Computed values

Task: estimate the PBEsol result for willemite-II Si$_{3}$N$_{4}$ (biaxially strained by -1% in the (001) plane) (remark: without LO-TO splitting).
Answer: highest optical phonon frequency at Γ 932 1/cm
When unstrained Si3N4 (P63/m) is measured, the highest zone-centre phonon is 1047 cm⁻¹ (Raman).